DFT results

formula, symmetry, system, theory, formation energy [eV per atom], lab value
hexagonal BeIr3YSi, P-6m2, -, r2SCAN, -0.9, -
tetragonal InCuCl4, I-4, -, rev-vdW-DF2, -1.0, -
rhombohedral PtLiH, R-3m, -, r2SCAN, -0.5, -
tetragonal AlPS4, P-42c, -, r2SCAN, -0.7, -
LiBiS2, Fd-3m, -, HSE06, -0.8, -
trigonal Ag2Ba2O, P-3m1, -, r2SCAN, -1.0, -
monoclinic Lu2OBrCl5, Cm, treated as non-magnetic, rev-vdW-DF2, -2.1, -
hexagonal SnZr2B2, P-6m2, -, PBEsol, -0.9, -
Pb2ScSbO6, P312, -, HSE06, -1.9, -
monoclinic HgPb2O2I2, C2/m, -, r2SCAN+rVV10, -0.9, -
tetragonal Cd4Rh3La2O2, I4/mmm, -, r2SCAN, -1.1, -
rhombohedral Ti3O, R-3, -, r2SCAN, -1.5, -
triclinic CrScSe2S, P-1, -, r2SCAN, -1.4, -
rhombohedral BeZn3Te4, R3m, -, r2SCAN+rVV10, -0.5, -
NaBBr4, P21/m, -, r2SCAN+rVV10, -1.0, -
rhombohedral Ti2LiSbO6, R3, -, r2SCAN, -2.6, -
trigonal Li3IBr2, P-3m1, -, r2SCAN, -1.6, -
WSi2As2P2, R3m, -, r2SCAN+rVV10, -0.2, -
hexagonal GeSi, P6_3mc, -, r2SCAN+rVV10, 0.0, -
hexagonal GaZn4La, P-6m2, -, PBEsol, -0.3, -
CaWN3, P1, -, r2SCAN, -0.8, -
orthorhombic CrMoB, Fmmm, -, PBEsol, -0.3, -
CaTeCl6, R-3, -, r2SCAN+rVV10, -1.5, -
orthorhombic NiTaTe2, Pmna, -, r2SCAN+rVV10, -0.4, -
trigonal CaPb4P3O13H, P3, -, r2SCAN, -2.2, -
rhombohedral Cu2BiNaCl6, R-3, -, r2SCAN+rVV10, -1.1, -
BaIn2Al2, P4/nmm, no spin, r2SCAN, -0.4, -
cubic Nb4C3, Pm-3m, -, r2SCAN+rVV10, -0.5, -
Sr5Cu6ThO12, C2/m, -, r2SCAN+rVV10, -2.1, -
delafossite CoCuO2, R-3m, -, r2SCAN, -1.1, -
cubic NiK2F6, Fm-3m, -, r2SCAN+U, -2.4, "formation enthalpy = -1963 kJ/mol, or -2.261 eV per atom (at 298 K, by solution calorimetry)"
tetragonal Cu42Ba5P10, P4/mmm, -, r2SCAN, -0.3, -